Simulation summary

Compound, Space group, Case, Theory, Remark, Result, observed
IrNi, Pm-3m, on the lattice of IrAl, r²SCAN, without LO-TO splitting, highest Γ-point phonon frequency 194 1/cm, -
rock-salt NaCl, Fm-3m, +1.6% biaxial strain in the (110) plane, HSE, -, computed bandgap 6.41 eV, unstrained NaCl (Fm-3m): band gap = 8.5 eV
AlMg₂Zn₃, R-3m, "biaxial ε∥ = -1.6%, (0001) plane", GGA-PBEsol, doubtful, energy relative to the unstrained structure 3.006 meV per atom, -
Nb₂S₅, C2/c, -, r²SCAN, -, volumetric mass density 3.566 g/cm^3; ⟨dNN⟩ 2.278 Å; unit-cell edge length a 15.25 Å; unit cell dimension b 6.380 Å; cell length c 6.943 Å; lattice parameter β (conventional cell) 107.4 °, -
SrTiF₆ (strontium hexafluorotitanate), R-3, -, GGA-PBEsol, -, bulk modulus B 51 GPa, -
CoNi2MgC, P4/mmm, -, GGA-PBEsol, -, V/N 10.6 Å^3/atom, -
H₆LiNa₂Rh, Fm-3m, -, GGA-PBEsol, -, total (electronic + ionic) dielectric constant 10.8, -
K2SCl4, I4/mmm, -, PBE0, -, lowest optical phonon frequency at Γ (imaginary shown as negative) 55.43 1/cm, -
Au₃Co, P4/mmm, -, GGA-PBEsol, not the ground state, D(E) averaged from about 0.2 eV below to about 0.2 eV above EF 1.012 states/eV per atom; average electron speed at the Fermi level 3.168 10⁵ m/s; spin polarization P close to the Fermi level -67.75 %; Hill-averaged shear modulus GH 37.10 GPa; polycrystalline Young's modulus (Hill) 104.1 GPa; second-order elastic constant C11 243.3 GPa, -
AlMg₂Pd₂, Immm, -, GGA-PBEsol, without LO-TO splitting, highest Γ-point phonon frequency 375 1/cm, -
CsI₆InSr, P312, -, PET-OMAD-S (machine-learned potential), -, V/N 51.2 Å^3/atom, -
AgAlPd₂, P4/mmm, -, r²SCAN, -, V/N 15.1 Å^3/atom, -